Simulation summary

## SnSi2O6 (C222), under 10 GPa
DFT-PBE results
volume: 14 Å³/atom

## ZnSe (P6222)
PET-OMAD-S (machine-learned potential) results
remark: without LO-TO splitting
highest zone-center phonon frequency: 236 cm-1
experiment: ZnSe (zinc blende, F-43m): highest zone-centre phonon 205 cm⁻¹ (powder, 300 K, Raman scattering)

## HfSnSi2O8 (P3)
SevenNet-0 (machine-learned potential) results
formation energy: -2.5 eV/atom

## zinc blende TiSb
SCAN results
density of states within about 0.2 eV of the Fermi level: 1.236 states/eV per atom
mean Fermi velocity: 2.365 10⁵ m/s

## Y3Sn6N11 (P4bm)
DFT-PBE results
mean electron effective mass: 0.20 m_e

## Li2BiNbO6 (R3), ε_[0001] = +1.5%, uniaxial
DFT-PBEsol results
mean electron effective mass: 0.76 m_e

## Ta2Nb4C3 (P-3m1), ε_[1-100] = +1.5%, uniaxial
SevenNet-l3i5 (machine-learned potential) results
volume: 14 Å³/atom

## ordered Ba0.5Sr0.5ZrO3 (P4/mmm), ε_biax = +2% in the (001) plane
PET-OMAD-S (machine-learned potential) results
energy relative to the unstrained cell: 11.88 meV/atom
mean in-plane stress, positive in tension: 6.354 GPa

## Ba2PbSnO6 (P4/mmm), +1.5% biaxial strain in the (001) plane
DFT-PBE results
remark: doubtful
density of states within about 0.2 eV of the Fermi level: 0.105 states/eV per atom

## La4Y2O9 (C2/m), -2.25% (100) biaxial strain, out-of-plane dimension fixed
DFT (r2SCAN) results
computed smallest direct gap: 4.404 eV

## TaTiCN (R3m)
AM05 results
volume: 10 Å³/atom

## MoCrO4 (Cmm2), ε_[100] = +2%, uniaxial
DFT-PBEsol results
net magnetic moment: 0.0 μB/atom

## HfWO5 (Pmn21)
DFT-PBEsol results
remark: doubtful
hole mass (harmonic mean over directions): 3.191 m_e

## LaYAl2O6 (Imm2), +1.5% (001) biaxial strain, out-of-plane dimension fixed
DFT-PBE results
energy relative to the unstrained cell: 5.757 meV/atom
mean in-plane stress, positive in tension: 5.874 GPa

## ordered Si0.5Ge0.5 (P63/mmc)
DFT-PBEsol results
remark: doubtful
density of states within about 0.2 eV of the Fermi level: 0.345 states/eV per atom

## Na2PtO2 (Immm), ε_[001] = +0.5%, uniaxial
DFT-PBE results
static dielectric constant: 9

## CsLaAl2Ge2 (Pmm2), ε_biax = +1.2% in the (001) plane
DFT-PBE results
remark: doubtful
energy relative to the unstrained cell: 1.810 meV/atom

## Fe13Ni3 (P4/mmm)
AM05 results
net magnetic moment: 2.1 μB/atom

## TiSeTe, two-dimensional crystal
DFT (LDA) results
work function: 5.4 eV

## MgCoNi2C (P4/mmm), shear strain of +1.5% between the [100] and [001] directions
DFT-PBE results
computed band gap: 0.0 eV

## IrCo3GeSi3 (R3), under 4.5 GPa
DFT-PBEsol results
computed band gap: 0.0 eV

## Ga5AlN6 (P3m1), ε_biax = +1.6% in the (0001) plane
GFN1-xTB (tight binding) results
volume: 13 Å³/atom

## SrLaCuO4 (I4mm)
PW91+U results
density of states within about 0.2 eV of the Fermi level: 0.248 states/eV per atom

## ordered Ge1.5Si1.5N4 (Pm), ε_biax = -1.5% in the (001) plane
DFT (r2SCAN) results
remark: doubtful
hole mass (harmonic mean over directions): 8.353 m_e

## NiO (R-3m)
PBEsol+U results
net magnetic moment: 0.0 μB/atom

## AuI (P42/ncm), +1.5% biaxial strain in the (001) plane
PBE0 results
computed band gap: 2.7 eV

## Ge5Sn (P2/m), ε_biax = -1.2% in the (001) plane
DFT-PBEsol results
volume: 24 Å³/atom

## Sr2Ir2O5 (P4/mmm)
DFT-PBE results
net magnetic moment: 0.2 μB/atom

## ordered HgS0.5Se0.25Te0.25 (Pmmm)
DFT-PBEsol results
density: 9.746 g/cm³
lattice constant a: 3.999 Å
lattice constant b: 5.690 Å
mean distance from the Hg site to its 6 nearest neighbours: 2.838 Å

## In2GaAl3Sb6 (Cm)
DFT-PBE results
mean distance from the Sb site to its 4 nearest neighbours: 2.755 Å

## ordered In0.5Al0.5N (P3m1)
PET-OMat-S (machine-learned potential) results
volume: 13 Å³/atom

## Ga-I
DFT-PBEsol results
lattice constant a: 4.497 Å
lattice constant b: 7.646 Å
lattice constant c: 4.512 Å
density: 5.970 g/cm³
mean distance to the nearest neighbour: 2.495 Å
shortest distance from Ga to its first shell of neighbours: 2.495 Å
experiment: a = 4.521, b = 7.662, c = 4.527 Å (293 K, on the paper's own axes), density 5.904 g/cm³ (orthorhombic)